Computed values

ordered HfS1.5Se0.5 (P3m1, trigonal); PBE+D3(BJ); lowest ω_opt(Γ) (< 0 if imaginary) 24.67 cm-1
alpha-cristobalite SiO2 (P41212); BKS (force field); structural energy difference relative to the I4/mmm form -54.64 meV atom⁻¹
MgCd2PAs (P3m1, trigonal); PBEsol; lowest ω_opt(Γ) (< 0 if imaginary) 74.08 cm-1
PdSb4 (Ccce, orthorhombic); rev-vdW-DF2; D(E) averaged from about 0.2 eV below to about 0.2 eV above EF 0.617 states/eV per atom
anatase TiO2 (I41/amd); r²SCAN; calculated lowest direct bandgap 2.865 eV [measured: smallest direct gap 3.5 eV (anatase)]
Ga3O4 (Imma, orthorhombic), at the lattice parameters of Al3O4; r²SCAN+rVV10; D(E) averaged from about 0.4 eV below to about 0.4 eV above EF 0.150 states/eV per atom
ordered Mg0.25Cd0.25Zn0.5S (P3m1, trigonal), P3m1 site ordering, fraction of unlike pairs = 10%; PET-OMat-S (machine-learned potential); formation energy per atom -0.9 eV per atom
WTiC2 (P3m1); PBEsol; atomic volume 12 A^3/atom
maricite-type NaMnPO4; PBEsol (remark: not the ground state); magnetic moment per atom 0.7 μB/atom
Pb3SSe2 (C2/m), +2.4% biaxial strain in the (001) plane; PBEsol (remark: doubtful: it relaxed to a cell whose proportions differ from the given one's by over 8%); atomic volume 28 A^3/atom
ZnMnSeTe (R-3m, rhombohedral); PBE; D(E) averaged from about 0.2 eV below to about 0.2 eV above EF 0.446 states/eV per atom; spin polarization near EF 5.06 %; highest spin moment of any atom 4.758 μ_B
Ba2LaAu3O6 (P4/mmm); PBEsol (remark: doubtful); D(E) averaged from about 0.4 eV below to about 0.4 eV above EF 0.122 states/eV per atom
Ba3Ti2SnO9 (Cmm2, orthorhombic), +1.2% strain applied along the [010] axis; r²SCAN; atomic volume 13 A^3/atom
ordered GaP0.875As0.125 (R3, rhombohedral), biaxially strained by +1% in the (0001) plane; PBEsol; atomic volume 19 A^3/atom
SnSTe (P3m1, trigonal); PBE; D(E) averaged from about 0.4 eV below to about 0.4 eV above EF 0.456 states/eV per atom
Au8S (F-43m, cubic), pressurized to 2 GPa; LAK; D(E) averaged from about 0.2 eV below to about 0.2 eV above EF 0.116 states/eV per atom
Ca4SbBiO (I4mm, tetragonal); HSE06@PBE; calculated lowest direct bandgap 2.030 eV
ordered GaP0.25As0.25Sb0.5 (R3m, rhombohedral); SevenNet-l3i5 (machine-learned potential); lowest ω_opt(Γ) (< 0 if imaginary) 38.21 cm-1
Ti2CN (R-3m), +4.5% uniaxial strain along [1-100]; PBE; D(E) averaged from about 0.2 eV below to about 0.2 eV above EF 0.346 states/eV per atom; ⟨vF⟩ 5.752 10⁵ m/s; strain energy per atom 25.89 meV atom⁻¹; uniaxial tensile stress (negative in compression) 18.62 GPa
MgCu2 (I4/mmm, tetragonal); r²SCAN+rVV10; D(E) averaged from about 0.2 eV below to about 0.2 eV above EF 0.300 states/eV per atom; ⟨vF⟩ 10.97 10⁵ m/s
Sr2HfMnO6 (P4/mmm, tetragonal), +4.5% strain applied along the [100] axis; PBEsol (remark: not the ground state); highest spin moment of any atom 2.734 μ_B; strain energy per atom 20.52 meV atom⁻¹; uniaxial tensile stress (negative in compression) 11.14 GPa
PdNi3SiGe3 (Pm, monoclinic), +2.4% strain applied along the [100] axis; LDA; atomic volume 13 A^3/atom
Sr2NCl (R-3m, rhombohedral); PET-MAD-S 1.6 (machine-learned potential); atomic volume 23 A^3/atom [measured: volume 22.81 Å³/atom (diffraction)]
NbWAsP3 (Cm, monoclinic), pressurized to 8 GPa; PET-OMAD-S (machine-learned potential); atomic volume 15 A^3/atom
SiSI2 (C2/m, monoclinic); LDA (remark: doubtful: it includes the strain energy of another functional's geometry); formation energy per atom -0.3 eV per atom
Mg5ZnO6 (Cmmm, orthorhombic); PBE; atomic volume 10 A^3/atom
YIn2N3 (Immm, orthorhombic), at the lattice parameters of YSc2N3; PBEsol; nearest-neighbor distance averaged over all atoms 2.279 Å; ⟨d⟩ from the In site to its 6 NNs 2.295 Å
TaWMo2N4 (Pmm2, orthorhombic); r²SCAN; density 12.30 g/cm³; nearest-neighbor distance averaged over all atoms 2.171 Å; lattice parameter a 2.889 Å; unit-cell parameter b 5.726 Å; cell length c 4.998 Å; ⟨d⟩ from the N site to its 6 NNs 2.197 Å
CuPt-ordered InP0.5As0.5; PBE+D3; formation energy per atom -0.2 eV per atom
InGa3PSb3 (R3m); PET-OMAD-S (machine-learned potential); polycrystalline shear modulus in the Voigt-Reuss-Hill approximation 25.53 GPa; Hill-averaged Young's modulus 65.88 GPa; single-crystal elastic constant C11 90.49 GPa; single-crystal elastic constant C12 34.94 GPa; single-crystal elastic constant C13 30.96 GPa; single-crystal elastic constant C33 96.76 GPa
anti-CdI2-type Ta2C; MACE-MPA-0 (machine-learned potential); formation energy per atom -0.6 eV per atom [measured: formation enthalpy -203 kJ/mol (298 K)]
RbCdBr3 (Pm-3m, cubic); LDA; polycrystalline shear modulus in the Voigt-Reuss-Hill approximation 14.19 GPa; Hill-averaged Young's modulus 37.24 GPa; single-crystal elastic constant C11 63.46 GPa; single-crystal elastic constant C12 17.83 GPa; single-crystal elastic constant C44 10.23 GPa